DFT results

Q: What does PBE+D4 give for KNa2SbS4 (I-42m) (remark: doubtful: the cell and its end members may not have kept one structure)?
A: The energy relative to the composition-weighted average of Na3SbS4 and K3SbS4 in their I-43m forms is -2.424 meV per atom.

Q: What does PBEsol give for the (1 0 0) surface of rutile magnesium difluoride (P42/mnm) (t_film = 11.7 Å)?
A: The conduction band minimum below the vacuum level is 3.2 eV.

Q: What does PBEsol+D3(BJ) give for the (1 0 0) surface of stishovite (silicon dioxide) (t_film = 10.5 Å)?
A: The theoretical smallest direct gap is 4.701 eV.
Experiment gives bulk SiO2 (P42/mnm) an optical gap of 8.75 eV (single crystal, 290 K, optical absorption threshold).

Task: estimate the r2SCAN result for a substitutional chromium impurity in molybdenum (Mo) (site fraction 1/32).
Answer: substitution energy E_sub 0.6 eV

Q: What does r2SCAN give for the (0 1 0) surface of ordered Sb2S1.5Te1.5 (C2/m) (t_film = 4.1 Å)?
A: The conduction band minimum below the vacuum level is 3.5 eV.

Task: estimate the r2SCAN result for a nanosheet of CdI2-type ferrous bromide (5-layer-thick film).
Answer: net spin moment 1.3 μ_B/atom

Q: What does PET-OMAD-S (machine-learned potential) give for the (1 1 0) surface of zinc-blende boron nitride (t_film = 14.0 Å)?
A: The surface energy γ is 3.0 J/m^2.

Q: What does HSE06 give for a nanosheet of Bi2Sb4Se6Te3?
A: The ionisation energy is 5.8 eV.

Q: What does LDA give for the (11-20) surface of InAl2P3 (P3m1) (8.0 Å film)?
A: The conduction band minimum below the vacuum level is 4.4 eV.

Task: estimate the PBE result for a neutral O vacancy in ZnFe2O4 (I41/amd) (28-atom cell) (remark: doubtful: the moment doesn't fit the electron count, so bands are partly filled on this k-mesh).
Answer: total spin magnetic moment of the cell 0.675 Bohr magnetons and largest local spin magnetic moment μ_spin 3.824 Bohr magnetons

Q: What does MEAM (force field) give for the (1 1 1) surface of L12 Ni3Fe (t_film = 4.1 Å)?
A: The surface energy γ is 1.9 J/m^2.

Q: What does PBE0@PBE give for a nanosheet of tungsten sulfide selenide (WSeS) (C2/m) (3-layer-thick film)?
A: The conduction band minimum below the vacuum level is 3.3 eV.

Q: What does PBE give for ordered Mg0.6Zn0.3Cd0.1O (Pm)?
A: The hole conductivity effective mass (directional harmonic mean) is 1.116 mₑ and the energy relative to the composition-weighted average of Mg3Zn2O5 and Mg3Cd2O5 in their R-3m forms is 12.81 meV per atom.

Task: estimate the PBE result for the (100) surface of SnSi2Ge3 (I-4m2) (4.1 Å film, hydrogen-capped).
Answer: conduction band minimum below the vacuum level 3.3 eV

Task: estimate the r2SCAN result for a sheet of NbSSe (under +1% of biaxial strain in its plane) (remark: doubtful).
Answer: D(E) averaged from about 0.4 eV below to about 0.4 eV above E_F 0.691 states/eV per atom

Task: estimate the PBEsol result for the (0 1 0) surface of BaNCSCl (P21/m) (t_film = 6.9 Å).
Answer: average nearest-neighbor distance ⟨d_NN⟩ 1.960 Å, film thickness (nucleus to nucleus) 5.170 Å and separation of the closest pair of atoms 1.184 Å

Task: estimate the PET-MAD-S 1.6+D3(BJ) (machine-learned potential) result for a sheet of SnSSe.
Answer: mean 2D Young's modulus 62.99 N/m

Task: estimate the r2SCAN result for TiSiCO6 (P2) (remark: doubtful: it includes the strain energy of another functional's geometry).
Answer: energy relative to the composition-weighted average of TiSi2O6 and TiC2O6 in their C222 forms -1.155 meV per atom

Task: estimate the PBE result for an indium-for-tin substitution in ordered Sn0.5Ge0.5O2 (P21/c) (In doping level: 25%) (remark: doubtful).
Answer: total spin magnetic moment of the cell 0.141 Bohr magnetons and largest local spin magnetic moment μ_spin 0.029 Bohr magnetons

Task: estimate the PBE result for the (11-20) surface of YAgF4 (R-3m) (4.0 Å film).
Answer: ionisation energy 6.7 eV

Q: What does LDA give for Ca2Ge (Pnma) (remark: doubtful: it includes the strain energy of another functional's geometry)?
A: The E_form is -0.7 eV per atom.

Q: What does r²SCAN+D3(BJ) give for Au4BrCl3 (Imm2) (remark: doubtful: it includes the strain energy of another functional's geometry)?
A: The energy relative to the composition-weighted average of AuCl and AuBr in their I41/amd forms is -0.206 meV per atom.

Task: estimate the PBE result for a sulfur-for-fluorine substitution in beta-lead difluoride (site fraction 1/16).
Answer: total spin magnetic moment of the cell 0.998 Bohr magnetons and largest local spin magnetic moment μ_spin 0.286 Bohr magnetons

Q: What does r2SCAN give for Ca substituting for Na (site 2 of 2) in Na3AgO2 (Ibam) (1 in 12)?
A: The cell length a is 5.490 Å, the lattice constant b is 10.99 Å, the unit-cell edge length c is 5.919 Å, the ⟨d_NN⟩ (dopant site, 4-fold coordination) is 2.308 Å and the relative variation of the volume per atom is 3.118 %.